Simulation summary

Calculations on Be2W2C3 [#194] with r²SCAN yield a width of the hyperbolic range of photon energy of 0.00 eV, a chroma C* of 1, a lightness L* of 70, a redness a* of 1, a yellowness b* of -1 and a share of sunlight that a flat surface absorbs of 60 %.
Calculations on MgZnSeS [P3m1] (temperature: 300) with Boltzmann equation in PET-MAD, on a structure that the potential relaxed and DFT didn't yield a share of the lattice thermal conductivity that is tunnelling between modes at 300 K by the Boltzmann equation in a learned potential of 1.00 %, a share of the heat-carrying phonons' scattering that is by four-phonon collisions at 300 K by the Boltzmann equation in a learned potential of 11.0 %, a free path beyond which half of the heat is carried at 300 K by the Boltzmann equation in a learned potential of 63.3 nm, a lattice thermal conductivity along a at 300 K by the Boltzmann equation in a learned potential of 16.97 W/(m K), a lattice thermal conductivity along b at 300 K by the Boltzmann equation in a learned potential of 16.97 W/(m K) and a lattice thermal conductivity along c at 300 K by the Boltzmann equation in a learned potential of 7.58 W/(m K).
Calculations on TiZr4Te4 [#87] with vdW-DF-cx yield a formation energy of -0.85 eV per atom.
With r2SCAN+rVV10, we obtain for Cs4Si4Te3Se7 [#9] a net magnetic moment of 0.00 μB per atom.
Calculations on A15 GaNb3 with r²SCAN yield a volume of 17.2 Å³ per atom. Measurements on GaNb3 (Pm-3n) find a volume of 17.21 Å³/atom (diffraction).
Calculations on the YGe2Si (0 4 1) surface [#63] with r2SCAN+rVV10 yield a work function of 4.36 eV.
Calculations on BeNH [P4/nmm] with r2SCAN+rVV10 yield a formation energy of -0.91 eV per atom.
With r²SCAN, we obtain for Ga5N4 [#156] a ratio of the second-greatest to the greatest of the three principal plasma energies of 1, a share of sunlight that a flat surface absorbs of 69 %, a transmittance of daylight through a film 200 nm thick of 3 %, a plasmonic quality −ε1/ε2 at 555 nm of 0.00, a reflectance at 555 nm of 23 % and a contrast of the reflectance between polarisations at 555 nm of 6 points.
With r²SCAN, we obtain for MgSi4N6 [#11] a bulk modulus of 91 GPa.
Calculations on SnZnLa2O6 [#14] with r²SCAN yield a shear modulus of 61 GPa and a Young's modulus of 162 GPa.
Calculations on Ti2GaCu2LiO8 [#44] with HSE06, on the structure from r2SCAN+U, of the electrons alone, at long wavelengths yield a refractive index of 2.074 and a birefringence of 0.173.
With r²SCAN, we obtain for the Nb4Al2MgO10 (1 0 0) surface [#58] a surface energy of 1.85 J/m².
With r²SCAN, we obtain for ZrCuSiAs-type LaMnAsO [P4/nmm] (temperature: 300) (remark: without scattering by spins) a lattice thermal conductivity in its best direction at 300 K by the Boltzmann equation in r2SCAN of 13.54 W/(m K), a mean lattice thermal conductivity with one isotope of each element at 300 K by the Boltzmann equation in r2SCAN of 10.67 W/(m K), a lattice thermal conductivity along a at 300 K by the Boltzmann equation in r2SCAN of 13.54 W/(m K), a lattice thermal conductivity along b at 300 K by the Boltzmann equation in r2SCAN of 13.54 W/(m K) and a lattice thermal conductivity along c at 300 K by the Boltzmann equation in r2SCAN of 4.92 W/(m K).
With r²SCAN, we obtain for chalcopyrite MgGeP2 an electronic permittivity by r2SCAN of 8.36.
Calculations on the Ag4AsPSe6 (1 1 -1) surface [#8] with r²SCAN yield a surface energy of 0.19 J/m².
Calculations on In3GaS4 [R3m] with r2SCAN+rVV10 yield a volume of 25.1 Å³ per atom.
Calculations on GaPdLi [#156] with r²SCAN yield a shear modulus of 29 GPa and a Young's modulus of 80 GPa.
Calculations on Ni17O24 [#10] with r2SCAN+U yield a largest atomic moment of 1.66 μB, a magnetisation of 0.00 T and a lead of parallel spins over the best other order of -86 meV per magnetic atom.
With r²SCAN, we obtain for IrOsRe2 [#187] a shear modulus of 237 GPa and a Young's modulus of 596 GPa.
Calculations on SnLuSe [#129] with rev-vdW-DF2 yield a volume of 24.1 Å³ per atom.
Calculations on the IrTa2B2 (2 0 1) surface [#127] with r²SCAN yield a work function of 4.62 eV.
With HSE06 with spin-orbit coupling, we obtain for PbCsF3 [#99] a share of the conduction edge's spins on one axis in HSE06 of 50 %, a spin splitting at the conduction edge in HSE06 of 250 meV, a band gap with spin-orbit coupling in HSE06 of 3.56 eV, a share of the valence edge's spins on one axis in HSE06 of 50 %, a spin splitting at the valence edge in HSE06 of 42 meV and a linear coefficient of the valence edge's spin splitting in HSE06 of 0.50 eV Å.
With perturbation theory (r2SCAN), we obtain for Cu2HgSiTe4 [I-4] (temperature: 600, bands: hse06, carriers: electrons, doping: 19) an electronic permittivity, as AMSET was given it of 13.2.
With AMSET, without screening, in r2SCAN with spin-orbit coupling, we obtain for CuSbTe2 [#62] (temperature: 600, carriers: holes, doping: 19) a mobility of holes at 600 K by AMSET of 12 cm²/(V s), a Seebeck coefficient with 10¹⁹ holes per cm³ at 600 K by AMSET of 120 μV/K and a peak power factor with holes at 600 K by AMSET of 16.8 μW/(cm K²).